Computed values

DFT (r2SCAN) gives tetragonal Ba2Au6SiGe (P4mm, no. 99) (at 8 GPa) a lattice constant a of 6.238 Å, a lattice constant c of 5.445 Å, a density of 12.21 g/cm³, a mean distance to the nearest neighbour of 2.606 Å, a shortest distance from Si to its first shell of neighbours of 2.395 Å and a longest distance from Si to its first shell of neighbours of 2.462 Å.
hybrid DFT (HSE06) gives rhombohedral RbAuF6 (R-3, no. 148) ((0001) in-plane biaxial strain of +0.5%) a volume of 17.1 Å³ per atom.
r2SCAN+rVV10 predicts that CTe2 (Pa-3) (remark: doubtful: the result may have an error that comes from the set-up or the analysis) has a mean electron effective mass of 1.89 electron masses.
DFT (PBEsol) predicts that hexagonal KSrSb (P63/mmc, no. 194) has a hole mass (harmonic mean over directions) of 0.138 m_e, a shear modulus (Hill average) of 17.62 GPa, a Young's modulus (Hill average) of 43.42 GPa, an elastic constant C11 of 52.34 GPa and an elastic constant C12 of 22.76 GPa.
HISS gives MnFe5In4 (P4/mmm) (remark: doubtful: the cell isn't fully relaxed) a net magnetic moment of 1.91 μB per atom.
TASK predicts that cubic Cs2TlAlCl6 (Fm-3m, no. 225) ((111) in-plane biaxial strain of -0.75%) (remark: doubtful) has a mean electron effective mass of 0.48 electron masses.
DFT (r2SCAN) predicts that monoclinic VMo2NbSe8 (P2/m, no. 10) has a density of states within about 0.4 eV of the Fermi level of 0.709 states/eV per atom.
RPA@r2SCAN predicts that rhombohedral LaYP2 (R-3m, no. 166) has a formation energy of -1.77 eV per atom.
LC-ωPBE gives triclinic MgCd2ZnSe4 (P1, no. 1) a computed band gap of 6.74 eV.
HSE12 gives monoclinic Cu2SiS3 a computed smallest direct gap of 2.930 eV and a hole mass (harmonic mean over directions) of 0.764 m_e. In experiments on it, the band gap is 2.56 eV (powder).
hybrid DFT (HSE06) predicts that Gd3S2F4 (I4/mmm) (-3% uniaxial strain along [001]) has a computed band gap of 0.00 eV.
DFT (r2SCAN) predicts that tetragonal MnCu4Hg5 (P4/mmm, no. 123) ((001) in-plane biaxial strain of +2.4%) has a strain normal to the (001) plane of -4.076 %.
DFT (r2SCAN) gives orthorhombic Mn2Pd3Au3 (Pmmm, no. 47) a density of states within about 0.2 eV of the Fermi level of 0.206 states/eV per atom, a spin polarisation near the Fermi level of 54.41 %, a shear modulus (Hill average) of 59.76 GPa, a Young's modulus (Hill average) of 158.9 GPa, a largest spin moment on one atom of 4.362 μB and a Poisson's ratio (Hill average) of 0.330.
DFT (PBEsol) gives tetragonal BaAg2GaSe4 (I-42m, no. 121) a computed band gap of 0.00 eV.
PET-MAD-S 1.6+D3(BJ) (machine-learned potential) predicts that Rb2CuAuC4 (P4/mmm) has a bulk modulus of 36 GPa.
DFT (r2SCAN) gives tetragonal MgCuZn2O4 (I-42m, no. 121) a net magnetic moment of 0.12 μB per atom.